Simulation summary

Experimentally, unstrained LaRhGe3 (I4mm) has a band gap of 0 eV (a metal, no gap). PBEsol predicts that LaRhGe3 (I4mm) (-1.2% biaxial strain in the (110) plane) has a calculated energy band gap of 0.0 eV. PBEsol gives MnCuP (Pnma, No. 62) (on the lattice of MnNiP) a magnetic moment per atom of 0.4 μ_B/atom. CHGNet 0.3.0 (machine-learned potential) predicts that AgInMo2O8 (I-4, No. 82) has an elastic stiffness coefficient c11 of 112.0 GPa, an elastic stiffness coefficient c12 of 75.96 GPa, an elastic stiffness coefficient c13 of 53.93 GPa, an elastic stiffness coefficient c33 of 65.85 GPa and an elastic stiffness coefficient c44 of 3.69 GPa. PBEsol predicts that CrPd3Co2O6 (C2/m, No. 12) (-0.75% biaxial strain in the (001) plane) has a volume of 10 Å³ per atom. PET-OMat-S+D3(BJ) (machine-learned potential) predicts that Cd4Se3Te (P3m1, No. 156) (+3% uniaxial strain along [0001]) (remark: without LO-TO splitting) has a top zone-centre optical mode of 190 cm-1. PBE+D3(BJ) gives NbSnS3Se (P3m1) a mass per unit volume of 5.018 g/cc, a mean NN distance of 2.546 Å, a lattice parameter a of 3.541 Å, a c of 11.79 Å and an average distance from the Nb site to its 6 nearest neighbors of 2.510 Å. PBE0@PBE gives SnHfSiO6 (P2, No. 3) (on the lattice of SnGeSiO6) a calculated energy band gap of 5.8 eV. SevenNet-0 (machine-learned potential) predicts that Nb2SeC (Imm2, No. 44) (remark: doubtful: it relaxed to a cell whose proportions differ from the given one's by over 8%) has a shear modulus (VRH average) of 57.80 GPa, an aggregate Young's modulus Y (VRH) of 155.9 GPa, a ν (Hill average) of 0.348, a longitudinal wave velocity of the polycrystalline aggregate of 5.723 km s⁻¹, an isotropic aggregate V_S of 2.761 km s⁻¹ and an elastic Debye temperature θ_D of 373.4 K. PBEsol predicts that Hf4AlN3 (P6_3/mmc, No. 194) (+1% biaxial strain in the (0001) plane, other dimensions held) has a mean NN distance of 2.326 Å, a shortest Hf–neighbor distance in the first coordination shell of 2.225 Å and a maximum distance from Hf to its first-shell neighbors of 2.280 Å. HSE06@PBE gives Sr2HfSnO6 (C2/m, No. 12) (at 4 GPa) a calculated energy band gap of 6.2 eV. PBEsol predicts that GaAlAsSb (P3m1, No. 156) (+3.6% shear strain between [1-100] and [0001]) has a mean NN distance of 2.518 Å, a shortest Sb–neighbor distance in the first coordination shell of 2.601 Å and a maximum distance from Sb to its first-shell neighbors of 2.647 Å. HSE06@PBE gives La2ReO5 (I4/m, No. 87) (-1.5% uniaxial strain along [110]) a calculated energy band gap of 2.2 eV. When Te (P3121) is measured, the band gap is 0.33 eV. PBE predicts that trigonal Te (P3121) has a calculated smallest direct gap of 0.186 eV. rev-vdW-DF2 gives InScO3 (P6_3/mmc, No. 194) (+1.5% biaxial strain in the (0001) plane) an electron effective mass m* of 0.29 m0. PBE predicts that a 2D form of TiMo3S6Se2 (+3% biaxial strain in its plane) (remark: doubtful) has an IP of 5.9 eV. Experimentally, unstrained Ta (P-421m) has a volume of 18.41 Å³/atom (diffraction). SevenNet-0 (machine-learned potential) gives β-Ta (P4_2/mnm, No. 136) (-0.5% biaxial strain in the (001) plane) a volume of 19 Å³ per atom. HSE06@PBE gives a 2D form of SnPbSeTe a calculated smallest direct gap of 0.872 eV. PBEsol predicts that Fe2Co (Fmmm, No. 69) (remark: doubtful) has an average DOS within approximately ±0.2 eV of the Fermi level of 0.793 states/eV per atom. LDA predicts that GeSiO4 (C2, No. 5) has a calculated energy band gap of 4.4 eV. LDA predicts that Ta2RuCu (P4mm, No. 99) has an average DOS within approximately ±0.2 eV of the Fermi level of 0.494 states/eV per atom and a Fermi-surface average of v_F of 3.930 10⁵ m/s. PBEsol predicts that Co5Pd2 (C2/m, No. 12) (+3% biaxial strain in the (100) plane, other dimensions held) has a magnetic moment per atom of 1.3 μ_B/atom. MACE-MPA-0 (machine-learned potential) gives Be3ZnO4 (Amm2, No. 38) (+0.75% uniaxial strain along [010]) an E(ε) − E(0) of 0.327 meV/atom and a uniaxial stress (tension positive) of 1.619 GPa. HSE06 predicts that MgFBr (P63/mmc) (+1.2% uniaxial strain along [1-100]) has a calculated smallest direct gap of 5.164 eV. PBE gives stishovite (SiO2) (P4_2/mnm, No. 136) (+1.2% uniaxial strain along [110]) a mean transverse strain ε_trans of -0.099 %. RPBE predicts that Ba2HfTiO6 (Fm-3m, No. 225) (remark: doubtful: it includes the strain energy of another functional's geometry) has a ΔH_f of -3.0 eV/atom. MACE-MPA-0 (machine-learned potential) gives PdPtS2 (Pmm2) a ΔH_f of -0.4 eV/atom. PBE+D3(BJ) predicts that Se (Pbam) has an average DOS within approximately ±0.2 eV of the Fermi level of 0.481 states/eV per atom and a total-energy difference E − E_P3121 of 104.1 meV/atom. In the lab, Ge (Fd-3m) shows a volume of 22.64 Å³/atom (298 K, diffraction). r2SCAN gives 4H-Ge (P63/mmc) a volume of 23 Å³ per atom. HSE06@PBE predicts that Li3PS2Se2 (Fmm2) (-3% uniaxial strain along [001]) has a calculated smallest direct gap of 2.630 eV. r2SCAN gives a 2D form of TaWSe4 (+2.4% uniaxial strain along a shortest lattice vector) a WF of 5.5 eV. PBE predicts that Ba2RuNbO6 (Fm-3m, No. 225) has a mass per unit volume of 6.943 g/cc, a mean NN distance of 2.190 Å, a lattice parameter a of 8.144 Å and an average distance from the Ba site to its 12 nearest neighbors of 2.879 Å. When Mg3As2 (cubic, Ia-3) is measured, the formation enthalpy is -421 kJ/mol. AM05 gives beta-Mg3As2 (P-3m1) a ΔH_f of -0.6 eV/atom.